Calculated properties

We ran r2SCAN+rVV10 on CdAs$_{2}$H$_{6}$I$_{2}$ (C2/m) and found that its formation energy is -0.13 eV atom⁻¹.

We ran VASP (PBE) on diffused junction in Ge (N_P = 2×10²⁰ cm⁻³ in a 30 nm starting layer, substrate N_Ga = 1×10¹⁷ cm⁻³, T$_{anneal}$ = 580 °C, t$_{anneal}$ = 10000 s) and found that its active dopant concentration at zero depth is 3.91 10¹⁹ cm⁻³.

We ran r2SCAN+rVV10 on AcYS$_{3}$ (Pnma) and found that its calculated density is 5.22 g/cm^3, its energy above the lowest-energy combination of other phases is -3 meV per atom and its cohesive energy is 6.00 eV atom⁻¹.

We ran r2SCAN+rVV10 on GaInS$_{3}$ (Cmc2$_{1}$) and found that its formation energy is -0.80 eV atom⁻¹.

We ran VASP (PBEsol with hybrid band edges) on CdTe:Li (N_Li = 10^16.5 cm⁻³, T$_{growth}$ = 650 °C, anion share = 1) and found that its log10 p (cm^-3) is 16.54, its thermal ionisation energy of the acceptor is 0.0498 eV, its log10 of the number of compensating elementary charges per cm³ is 15.4 and its thermodynamic supersaturation is -0.761 eV.

We ran GGA-PBE on the (211) surface of Sc2Co (I4/mcm) (no spin) and found that its specific surface energy is 1.10 J m⁻².

Experiment gives CsBa2Br5 (P21/c) a volume of 37.36 Å³/atom (diffraction). When CsBa2Br5 (P21/c) is calculated with r2SCAN+rVV10, the volume is 36.7 A^3/atom.

When TiUO$_{5}$ (P222$_{1}$) is calculated with r2SCAN+rVV10, the formation energy is -3.19 eV atom⁻¹.

We ran r2SCAN+rVV10 on a (0001)-oriented AlKPH surface (P3m1) and found that its specific surface energy is 0.59 J m⁻².

We ran r²SCAN on HfTlF$_{7}$ (P4$_{2}$nm) and found that its formation energy is -3.12 eV atom⁻¹.

We ran r²SCAN on BiPO$_{4}$ (P2$_{1}$/m) and found that its calculated E$_{g}$^dir is 4.80 eV.

We ran r²SCAN on TmBO$_{3}$ (Cmcm) and found that its weighted surface energy γ̄ (Wulff shape) is 1.04 J m⁻², its Wulff area fraction of the main facet family is 48 %, its ECS flatness is 1.02, its elongation of the Wulff shape is 1.99, its sphericity of the Wulff shape is 0.86 and its 5 nm particle formation energy is -3.337 eV atom⁻¹.

We ran r²SCAN on Ag2BiTaO6 (R3) and found that its total magnetic moment per atom is 0.00 μB/atom.

We ran rev-vdW-DF2 on PdSnF8 (C2) and found that its total magnetic moment per atom is 0.00 μB/atom.

In the lab, BiSCl (Pnma) shows a band gap of 1.89 eV (experimental value quoted from Springer Materials). When demicheleite-(Cl) (BiSCl) is calculated with DD-RSH-CAM with spin-orbit coupling, the calculated band gap is 2.22 eV.

When the CH$_{3}$PH$_{2}$ molecule on a germanium surface dimer of a (100)-oriented silicon substrate strained by −3% is calculated with CCSD(T) embedded in MP2, the binding energy of the molecularly adsorbed state is 1.19 eV, the hydrogen migration barrier is 0.818 eV, the dissociated-state binding energy E$_{b}$ is 2.22 eV and the energy released on dissociation is 1.03 eV.